Computed values

When TmV31C31H (C2/m) is calculated with r2SCAN, the compression modulus is 292 GPa. When GaPt2Ge (P2_1/m) is calculated with r2SCAN, the compression modulus is 152 GPa. We ran r2SCAN on SrB12O19 (Pmn2_1) and found that its compression modulus is 165 GPa. We ran r2SCAN+rVV10 on ThRh2As (P21/c) and found that its compression modulus is 107 GPa. We ran r2SCAN on Mo3ZrN6 (Pmn2_1) and found that its compression modulus is 276 GPa. When Zr3N4 (C2/c) is calculated with r2SCAN, the compression modulus is 190 GPa. In the lab, Zr3N4 (I-43d) shows a bulk modulus of 217 GPa (give or take 20, corrected for porosity, by picosecond laser ultrasonics, on a porous, oxygen-bearing polycrystal). When Ni5Mn (Cmmm) is calculated with r2SCAN, the compression modulus is 197 GPa. When Al2ZnPt2Si (I-42d) is calculated with PBEsol, the compression modulus is 146 GPa. When La2CrO6 (C2/c) is calculated with r2SCAN, the compression modulus is 109 GPa. We ran r2SCAN on Ba2Sr4La3W6N18 (Immm) and found that its compression modulus is 146 GPa. When Al4Ga9Cs3As10 (Pm-3) is calculated with r2SCAN+rVV10, the compression modulus is 56 GPa. When Ti3Cr7La7Ba3O30 (P1) is calculated with r2SCAN+U, the compression modulus is 186 GPa. We ran r2SCAN+rVV10 on Sr6CaZrB6O18 (R-3) and found that its compression modulus is 78 GPa. We ran r2SCAN on Ni2WTa3N (I4_1/amd) and found that its compression modulus is 278 GPa. We ran r2SCAN on FeMnCo2S4 (I-4) and found that its compression modulus is 66 GPa. We ran r2SCAN+rVV10 on BeGeAs2 (Pna21) and found that its compression modulus is 78 GPa. We ran r2SCAN on Ag4Pt5B (P31m) and found that its compression modulus is 180 GPa. We ran r2SCAN on Y7CaB16 (P6/mmm) and found that its compression modulus is 161 GPa. We ran r2SCAN on Sn3Mg2CaBa3 (P4/nmm) and found that its compression modulus is 31 GPa. We ran r2SCAN on Mo2FeNiSr2Ba2O12 (Pmmm) and found that its compression modulus is 156 GPa. When Ta4Zr3Ba8O24 (R-3m) is calculated with r2SCAN, the compression modulus is 127 GPa. When AcHf2NbN4 (R-3m) is calculated with r2SCAN, the compression modulus is 217 GPa. We ran r2SCAN+rVV10 on GaAl6Sb7 (R3) and found that its compression modulus is 57 GPa. When GdAsO3 (Pnma) is calculated with r2SCAN, the compression modulus is 107 GPa. When Bi2HfMg (P-3m1) is calculated with r2SCAN, the compression modulus is 59 GPa. When Ga13Tb4 (P2/m) is calculated with r2SCAN, the compression modulus is 75 GPa. When CuTiS2 (R3m) is calculated with r2SCAN, the compression modulus is 87 GPa. We ran r2SCAN on Ni3CoAs8 (R-3) and found that its compression modulus is 129 GPa. When TaHf2C2Sb (P6_3/mmc) is calculated with r2SCAN, the compression modulus is 191 GPa. We ran r2SCAN on AlPd2O6 (Pbcn) and found that its compression modulus is 214 GPa. When AlRh2Mg2 (I4/mmm) is calculated with r2SCAN, the compression modulus is 99 GPa. We ran r2SCAN+rVV10 on BiTlCs2Se3 (P2_13) and found that its compression modulus is 16 GPa.